Simulation summary

Y2Sc2Si2N (#139) | r²SCAN | density of states within about 0.2 eV of the Fermi energy: 0.789 states/eV per atom
Sc4AsSe3 (#65) | vdW-DF2 | density of states within about 0.2 eV of the Fermi energy: 0.637 states/eV per atom | G_H: 40.51 GPa | Hill-averaged Young's modulus: 101.8 GPa | Poisson's ratio ν_H in the Hill approximation: 0.257 | longitudinal sound velocity v_l (polycrystalline): 5.197 km/s | transverse wave speed c_T in a polycrystalline solid: 2.973 km/s
In3Zn (Pm-3m) | HISS+SOC (remark: doubtful: differences from other cells or methods may come from unequal k-meshes, smearings or other settings) | density of states within about 0.2 eV of the Fermi energy: 0.339 states/eV per atom | ⟨v_F⟩: 16.28 10⁵ m/s
PdGaO2 (P63/mmc) | AM05 | density of states within about 0.2 eV of the Fermi energy: 0.124 states/eV per atom
Co2NbSi2 (I4/mmm), +2.4% biaxial strain in the (100) plane | LDA | density of states within about 0.2 eV of the Fermi energy: 0.527 states/eV per atom | energy difference ΔE with respect to the unstrained lattice: 16.47 meV/atom | mean in-plane normal stress in the tension-positive convention: 8.612 GPa
body-centered cubic elemental tantalum, under biaxial strain of -1% in the (111) plane | r2SCAN+SOC | density of states within about 0.2 eV of the Fermi energy: 1.309 states/eV per atom | ⟨v_F⟩: 5.931 10⁵ m/s | directionally averaged bare plasma frequency: 8.775 eV | basal-plane Drude plasma energy ħω_p: 8.779 eV | c-axis Drude plasma frequency: 8.768 eV | directionally averaged resistivity–mean free path product: 4.314 10⁻¹⁶ Ω m² [measured: unstrained Ta (Im-3m): plasma energy 7.2 eV (295 K, Drude fit), plasma energy 6.2 eV]
YCoAl2 (#63) | LDA | density of states within about 0.2 eV of the Fermi energy: 0.712 states/eV per atom
Hg4S2SeTe (C2/m) | GGA-PBEsol | density of states within about 0.2 eV of the Fermi energy: 0.435 states/eV per atom
V8Pd (#139), pressurized to 1.5 GPa | HISS | density of states within about 0.2 eV of the Fermi energy: 0.687 states/eV per atom
TiNb2Ta2N5 (#156) | GGA-PBEsol | density of states within about 0.2 eV of the Fermi energy: 0.290 states/eV per atom | G_H: 220.4 GPa | Hill-averaged Young's modulus: 541.5 GPa | elastic modulus C11: 611.1 GPa | elastic modulus C12: 206.0 GPa | elastic modulus C13: 137.5 GPa
PdNb2S4Se2 (#12) | OFR2 | density of states within about 0.2 eV of the Fermi energy: 0.169 states/eV per atom
H2Br3 (#43) | LDA | density of states within about 0.2 eV of the Fermi energy: 0.510 states/eV per atom